Computed values

LDA predicts that MgAg₅ (No. 189) has a calculated band gap of 0.00 eV.
r2SCAN predicts that GdLuO₃ (No. 194) (with the lattice vectors of GdScO₃) has a largest spin moment on one atom of 6.738 μB.
PBEsol gives Hf₂Ti₂PdCu (No. 65) a calculated band gap of 0.00 eV.
mBEEF gives Ir₅Al₇ (No. 156) (with the lattice vectors of Ir₅Co₇) a density of states within about 0.4 eV of the Fermi level of 0.399 states/eV per atom.
HSE06 predicts that MgCdHg2Se4 (I-42m) (+2% biaxial strain in the (110) plane) has a calculated band gap of 0.94 eV.
PET-OMat-S+D3(BJ) (machine-learned potential) predicts that C₁₀H₁₂N₂ (No. 2) (remark: doubtful: it relaxed to a cell whose proportions differ from the given one's by over 8%) has a lowest optical phonon at the zone centre (negative if imaginary) of 11.19 cm⁻¹.
r2SCAN gives AuGe₄BiSb₄ (No. 3) (under 3 GPa pressure) a volume of 23.8 Å³/atom.
r2SCAN gives KLaSn₂O₆ (No. 121) (+2% isotropic strain within the (001) plane) a mean electron effective mass of 0.33 m_e.
r2SCAN+D3(BJ)-ATM gives C8H20Cl4Se2Sn (P21/c) (at 1 GPa) a volume of 11.0 Å³/atom. Experiment gives C8H20Cl4Se2Sn (P21/c) at ambient pressure a volume of 11.92 Å³/atom (120 K, diffraction).
PET-OMAD-S (machine-learned potential) gives CsRbBrI (No. 123) (-2% uniaxial strain parallel to [100]) an energy relative to the unstrained cell of 0.602 meV/atom and a uniaxial stress, positive in tension of -0.175 GPa.
PBEsol+DMFT predicts that Mn (No. 223) has a largest lasting moment of a d shell in the paramagnet of 0.638 μB, a largest instantaneous moment of a d shell of 2.112 μB and a mass enhancement of the quasiparticles of 1.778.
MACE-MPA-0 (machine-learned potential) predicts that InZrN2 (Fd-3m) has a shear modulus (Hill average) of 51.80 GPa, a Young's modulus (Hill average) of 135.8 GPa, a highest zone-centre vibration of the computed cell of 335.9 cm⁻¹, an energy relative to the P4/mmm order of 69.79 meV/atom, a Poisson's ratio (Hill average) of 0.311 and a longitudinal speed of sound in a polycrystal of 5.003 km/s.
PBEsol predicts that BaRhF₆ (No. 166) has a volume of 14.2 Å³/atom.
MACE-MPA-0 (machine-learned potential) gives Ba₂CuFeO₃S (No. 129) (-3.6% isotropic strain within the (100) plane) a volume of 16.4 Å³/atom.
PET-OMAD-S (machine-learned potential) predicts that Mg2HfTiN4 (P1) has a shear modulus (Hill average) of 141.9 GPa, a Young's modulus (Hill average) of 339.4 GPa, a highest zone-centre vibration of the computed cell of 703.1 cm⁻¹, a Poisson's ratio (Hill average) of 0.196, a longitudinal speed of sound in a polycrystal of 7.546 km/s and a transverse speed of sound in a polycrystal of 4.642 km/s.
optB88-vdW gives C10H10CuN2S8 (P-1) a density of states within about 0.4 eV of the Fermi level of 0.168 states/eV per atom.
PBEsol gives LiMoPO (Pmma) a formation energy of -1.13 eV/atom.
PBEsol predicts that Rb₂UO₄ (No. 65) has a hole mass (harmonic mean over directions) of 3.116 m_e, a shear modulus (Hill average) of 21.80 GPa, a Young's modulus (Hill average) of 54.92 GPa, a Poisson's ratio (Hill average) of 0.260 and a longitudinal speed of sound in a polycrystal of 3.736 km/s.
HSE06 gives RuIn₃ (No. 136) (-0.75% isotropic strain within the (110) plane) a calculated smallest direct gap of 1.077 eV, an energy relative to the unstrained cell of 1.850 meV/atom and a mean in-plane stress, positive in tension of -1.417 GPa.
r2SCAN gives LaScNb2Si2 (Ima2) (on the lattice of LuScNb2Si2) a mean distance to the nearest neighbour of 2.704 Å and a mean distance from the La site to its 15 nearest neighbours of 3.318 Å.
optB88-vdW predicts that Mn₃GeSn₂ (No. 191) (FM) has a calculated band gap of 0.00 eV.
PBEsol predicts that NbNi3 (Pmmn) (+0.75% shear strain between [010] and [100]) has a density of states within about 0.2 eV of the Fermi level of 0.649 states/eV per atom, an energy relative to the unstrained cell of 0.137 meV/atom and a shear stress of 0.474 GPa.
r2SCAN0 gives AsInPbCl₆ (No. 149) (with the lattice vectors of ScInPbCl₆) a calculated band gap of 3.75 eV.
LDA gives BiPOS2 (P4/nmm) a volume of 17.5 Å³/atom.
HSE06 predicts that NaAlSe₂ (No. 122) (+1.6% [110] uniaxial strain, lateral dimensions fixed) has a calculated smallest direct gap of 3.621 eV, a hole mass (harmonic mean over directions) of 0.624 m_e, an energy relative to the unstrained cell of 1.103 meV/atom and a uniaxial stress, positive in tension of 0.828 GPa.
HSE06+D3(BJ) gives C12H12Cl4N2Pt (P-1) (remark: doubtful) a hole mass (harmonic mean over directions) of 2.284 m_e.
r2SCAN predicts that ScIrCo2 (P4/mmm) (remark: doubtful: a missing or small moment may come from starting with too little spin, or none) has a density of 11.23 g/cm³, a mean distance to the nearest neighbour of 2.637 Å, a lattice constant a of 3.774 Å, a lattice constant c of 3.686 Å and a mean distance from the Co site to its 12 nearest neighbours of 2.648 Å.
AM05 predicts that KTaF₆ (No. 166) (remark: doubtful: it includes the strain energy of another functional's geometry) has a formation energy of -3.20 eV/atom.
rev-vdW-DF2 gives Ag₂RuBr₆ (No. 148) (remark: without LO-TO splitting) a highest zone-center phonon frequency of 222 cm-1.
LAK gives WC-type NbN (shear strain of +1.5% between the [11-20] and [1-100] directions) a calculated band gap of 0.00 eV. Experiment gives unstrained NbN (phase not stated) a band gap of 0 eV (a metal, no gap).
RS-DDH gives HgCl2 (Pnma) (+3% biaxial strain in the (100) plane) a calculated band gap of 5.59 eV. Measurements on unstrained HgCl2 (Pnma) find a band gap of 4.4 eV.
PET-OMat-S (machine-learned potential) gives Pt₆Co₅Si (No. 65) a lowest optical phonon at the zone centre (negative if imaginary) of 56.68 cm⁻¹.